Simulation summary

Calculations on a sheet of Bi2S3 (on the lattice of Bi2Se3) with HSE06@PBE yield a calculated lowest direct band-gap energy E_dir of 2.014 eV.

Calculations on V6CN2 in P312, No. 149 with PET-MAD-S 1.6 (machine-learned potential) yield a lowest Γ-point phonon frequency excluding acoustic modes (imaginary reported as negative) of 164.7 cm-1.

With Tersoff (force field), we obtain for zinc-blende GaAs in F-43m, No. 216 (+0.75% equibiaxial strain in (001)) a strain energy of 1.047 meV atom⁻¹ and a direction-averaged in-plane stress σ_ip (positive for tension) of 0.979 GPa.

Calculations on In3PSb2 in I4/mmm, No. 139 (pressure: 1 GPa) with r2SCAN yield an atomic volume of 25 Å^3/atom.

With optB88-vdW, we obtain for ilmenite SnZnO3 a calculated electronic band gap of 1.5 eV. When it is measured, the optical gap is 3.7 eV (at an unstated temperature, by optical absorption).

With PBE, we obtain for SnGe3SeTe3 in Cm (remark: doubtful: the gap is so narrow that the bands may be inverted) a directionally averaged hole effective mass (harmonic mean) of 0.273 mₑ.

With HSE06, we obtain for a 2D sheet of molybdenum oxide (MoO3) (biaxial in-plane strain ε = +1.6%) an ionisation energy of 9.7 eV.

With PBE+D3(BJ), we obtain for ordered W0.5Mo0.5S0.75Se1.25 in Pm, No. 6 a calculated electronic band gap of 0.7 eV.

With PET-OMat-S (machine-learned potential), we obtain for gamma-Ge3N4 a bulk modulus K of 210 GPa. As measured, it has a bulk modulus of 295 GPa (powder, high-pressure equation of state).

Calculations on heazlewoodite (Ni3S2) with TPSS yield a D(E) averaged from about 0.2 eV below to about 0.2 eV above E_F of 0.413 states/eV per atom.

With PBE, we obtain for paratellurite (TeO2) (+1.6% equibiaxial strain in (001)) a strain component in the direction normal to (001) of -0.434 %.

Calculations on Ti5CN4 in I4/m, No. 87 with PBE yield an atomic volume of 10 Å^3/atom.

With PBEsol, we obtain for lanthanum manganese ruthenium silicide (LaMnRuSi2) in I-4m2, No. 119 a D(E) averaged from about 0.2 eV below to about 0.2 eV above E_F of 0.490 states/eV per atom, a spin polarization near the Fermi level of -3.44 % and a maximum local spin moment of 2.458 μ_B.

Calculations on WSSe in P-3m1, No. 164 (uniaxially strained by +1.5% along [11-20]) with LDA yield a calculated electronic band gap of 0.6 eV. As measured, WSSe (P3m1) has an optical gap of 1.84 eV (film, 1 layer, photoluminescence band centre).

With LDA, we obtain for Fe6GaSn in P-6m2 (spins ferromagnetic) a D(E) averaged from about 0.2 eV below to about 0.2 eV above E_F of 0.573 states/eV per atom, a spin polarization near the Fermi level of -29.84 % and a maximum local spin moment of 2.151 μ_B.

With PET-MAD-S 1.6 (machine-learned potential), we obtain for CuSn intermetallic in P4/mmm, No. 123 (remark: without LO-TO splitting) a highest optical phonon frequency at Γ of 105 cm-1.

With PBEsol, we obtain for ScGaInAlO6 in Cm (-0.8% uniaxial strain along [010]) a strain energy of 0.635 meV atom⁻¹ and a tension-positive uniaxial stress of -1.987 GPa.

Calculations on BN in P-6m2, No. 187 (+3% equibiaxial strain in (0001)) with HSE06@PBE yield a calculated electronic band gap of 5.5 eV. Experiment gives unstrained BN (P-6m2) an optical gap of 6.04 eV (deep-UV cryogenic micro-photoluminescence of the exciton).

With PBEsol, we obtain for potassium copper arsenide (K2CuAs) in Cmcm, No. 63 (-2.25% equibiaxial strain in (001)) a directionally averaged hole effective mass (harmonic mean) of 1.549 mₑ.

Calculations on TiSiC2 in P3m1, No. 156 (P3m1-ordered, unlike-pair fraction 12%) with PET-OMAD-S (machine-learned potential) yield an atomic volume of 12 Å^3/atom.

With r2SCAN+D3(BJ), we obtain for SnF2Br2 in Cmmm (-2.4% biaxial strain in the (010) plane) an atomic volume of 26 Å^3/atom.

With MACE-MPA-0 (machine-learned potential), we obtain for Mg2SiMoO7 in Cm, No. 8 a bulk modulus K of 103 GPa.

With PBE, we obtain for magnesium zinc oxide (MgZn5O6) in P31m, No. 157 an atomic volume of 12 Å^3/atom.

Calculations on WC-type MoN with optB88-vdW yield a D(E) averaged from about 0.2 eV below to about 0.2 eV above E_F of 0.547 states/eV per atom and an average Fermi velocity of 6.225 10⁵ m/s.

Calculations on Y3CrCu5 intermetallic in R-3, No. 148 with PBE yield an atomic volume of 19 Å^3/atom.

Calculations on In7N2P3As2 in Imm2, No. 44 with GFN1-xTB (tight binding) yield an atomic volume of 24 Å^3/atom.

With MACE-MPA-0+D3(BJ) (machine-learned potential), we obtain for ordered In0.5Ga1.5O3 in Cm, No. 8 a ΔH_f of -1.9 eV/atom.

Calculations on magnesium tin fluoride (MgSnF4) in Pmn21, No. 31 with LDA yield an electron effective mass of 1.22 mₑ.

With LDA, we obtain for calcium palladium silicide (CaPd2Si2) in I4/mmm, No. 139 (pressure: 6 GPa) a D(E) averaged from about 0.2 eV below to about 0.2 eV above E_F of 0.528 states/eV per atom.

With MACE-MPA-0 (machine-learned potential), we obtain for C in R-3, No. 148 an atomic volume of 6 Å^3/atom. When C (Fd-3m) is measured, the volume is 5.67 Å³/atom (323 K, diffraction).

Calculations on a sheet of Re2SSe3 with r2SCAN (remark: doubtful) yield a work function φ of 4.2 eV.

Calculations on tantalum tungsten molybdenum nitride (TaW2MoN4) in P3m1, No. 156 with PET-OMAD-S (machine-learned potential) yield a bulk modulus K of 266 GPa.